DFT results

When ordered W0.5Mo0.5Se2 in P-6m2, #187 (biaxially strained by -1.2% in the (0001) plane) is calculated with GFN1-xTB (tight binding), the volume is 18.9 Å³ per atom. We ran r²SCAN on Sn2CSi5 in Cmm2 (at 3 GPa) and found that its volume is 19.8 Å³ per atom. We ran SevenNet-0 (machine-learned potential) on BeGa2P2S in P-6m2, #187 and found that its volume is 19.6 Å³ per atom. When MgZn2CdO4 in Pm, #6 is calculated with GGA-PBEsol, the volume is 12.9 Å³ per atom. When WTiO4 in Cmmm, #65 (at 8 GPa) is calculated with GGA-PBEsol, the volume is 10.4 Å³ per atom. We ran GGA-PBEsol on KTl2AsO4 in I-42m, #121 and found that its volume is 19.2 Å³ per atom. When TiNbCN in P-6m2, #187 is calculated with GGA-PBEsol, the volume is 12.0 Å³ per atom. We ran GGA-PBE on L12 LaPd3 in Pm-3m, #221 (biaxially strained by -3% in the (001) plane) and found that its volume is 18.4 Å³ per atom. In the lab, unstrained LaPd3 (Pm-3m) shows a volume of 18.98 Å³/atom (diffraction).